cubic ordered Sc0.25In0.75N (space group Pm-3m), -1.2% strain applied along the [111] axis by DFT (LDA) -> computed band gap 0.00 eV
hexagonal BP (space group P-6m2) by rev-vdW-DF2 -> lattice constant a 3.213 Å, lattice constant c 7.111 Å, density 2.183 g/cm³, mean distance to the nearest neighbour 1.855 Å, shortest distance from B to another atom 1.855 Å; vs observed: BP (cubic, F-43m): density = 2.9 g/cm³ (298 K)
AlB2 (space group P6/mmm) by DFT-r2SCAN -> formation energy -0.05 eV/atom; vs observed: formation enthalpy = -16 kcal/mol (298 K)
tetragonal CsLiAu2Cl6 (space group I-4m2) by PBEsol+D3(BJ) (remark: without LO-TO splitting) -> highest zone-center phonon frequency 326 cm-1
trigonal Ru3IrCo3 (space group P3m1), -1% strain applied along the [0001] axis by DFT-PBE -> net magnetic moment 0.63 μB/atom
cubic Co3NiSi8 (space group Pm-3m) by DFT-PBEsol -> volume 12.6 Å³/atom
monoclinic ordered Ge0.25Si0.75O2 (space group C2), (001) in-plane biaxial strain of -2.25% by DFT-PBE -> volume 14.7 Å³/atom
trigonal ordered GeS1.4Se0.6 (space group P3m1) by r2SCAN+D3(BJ) (remark: doubtful: it includes the strain energy of another functional's geometry) -> formation energy -0.28 eV/atom
hexagonal Ni2Au2CdGe (space group P-6m2) by PET-OMat-S (machine-learned potential) -> elastic constant C44 7.63 GPa, Poisson's ratio (Hill average) 0.433, longitudinal speed of sound in a polycrystal 3.552 km/s, transverse speed of sound in a polycrystal 1.220 km/s, elastic Debye temperature 165.6 K
rhombohedral Co3NiSi4 (space group R3), same cell size and shape as Co3PdSi4 by DFT-PBEsol -> mean distance to the nearest neighbour 2.346 Å, mean distance from the Ni site to its 13 nearest neighbours 2.579 Å
trigonal ordered In0.25Ga0.75S (space group P3m1) by PBE+D4 (remark: doubtful: it includes the strain energy of another functional's geometry) -> formation energy -0.67 eV/atom
tetragonal CrFeZnGa (space group P4mm) by SevenNet-0 (machine-learned potential) -> bulk modulus 127 GPa
cubic diamond (C) by DFT (LDA) -> computed band gap 4.17 eV; vs observed: band gap = 5.5 eV (diamond)
monoclinic Li6Hf2O7 (space group C2/c) by SevenNet-0 (machine-learned potential) -> formation energy -2.67 eV/atom
monoclinic InGa5N6 (space group Cm), +1% strain applied along the [100] axis by DFT-PBEsol -> longest distance from Ga to its first shell of neighbours 1.993 Å, mean transverse strain -0.282 %
calcite-type GaBO3, -1% strain applied along the [1-100] axis by DFT (LDA) -> mean electron effective mass 0.63 m_e